DFT results

At the DFT-r2SCAN level, chalcopyrite zinc tin nitride (+1% biaxial strain in the (001) plane, other dimensions held) shows an elastic strain energy of 2.637 meV atom⁻¹ and an average in-plane stress (σ_xx + σ_yy)/2 (tensile > 0) of 3.068 GPa. At the PET-OMat-S (machine-learned potential) level, In₅AlP₄As₂ (P3m1) (on the lattice of In5AlP4Sb2) (remark: without LO-TO splitting) shows a highest Γ-point phonon frequency of 381 cm^-1. According to PET-OMAD-S (machine-learned potential), Zr₅TaC₂N₄ (P6̄m2) has a min. optical phonon freq. at Γ (imag. as negative) of 72.78 cm^-1. According to rVV10, magnesium metasilicate (P2₁/m) has an average volume per atom of 11.4 Å^3/atom. In the lab, MgSiO3 (Pbca) shows a volume of 10.42 Å³/atom (diffraction).